First-principles data

Formula	Symmetry	System	Theory	Remark	Result	experiment
Cu2HgSiSeTe3	Cm	+3% biaxial strain in the (100) plane, other dimensions held	r²SCAN	-	energy relative to the unstrained cell 18.38 meV/atom; mean in-plane stress, positive in tension 3.530 GPa	-
rock-salt calcium oxide	-	-	optPBE-vdW	-	volume 14.2 Å³/atom	volume = 13.92 Å³/atom (298 K, diffraction)
Hf3Co4Al	R-3m	-	v2-sregTM	-	net moment 0.38 μB/atom	-
La3Au2	P4/mbm	-	PET-OMAD-S (machine-learned potential)	-	energy of formation -0.68 eV/atom	-
CaBi2TiO6	R3	at 4 GPa	TPSSh	-	calculated band gap 3.78 eV	-
Ni4Mo3WO16	C2	-	r²SCAN	-	calculated band gap 1.34 eV	-
Sr4AuZn3	Pmm2	-	GGA-PBEsol	without LO-TO splitting	top optical phonon 159 cm-1	-
Mn4PtPd2Ni3	P4mm	-	PBEsol+DMFT	-	largest lasting moment of a d shell in the paramagnet 3.771 μB; largest instantaneous moment of a d shell 3.884 μB	-
HfTi2C	Cmmm	-	WC	doubtful: it includes the strain energy of another functional's geometry	energy of formation -0.46 eV/atom	-
Y4In2O	P21/m	-	GGA-PBEsol	-	density of states within about 0.4 eV of the Fermi level 0.707 states/eV per atom	-
ordered W0.75Mo0.25O3	I4mm	-	evGW0@r2SCAN	-	calculated band gap 1.20 eV	-
Ba2SnGeO6	P4/mmm	-	optB86b-vdW	-	energy of formation -2.43 eV/atom	-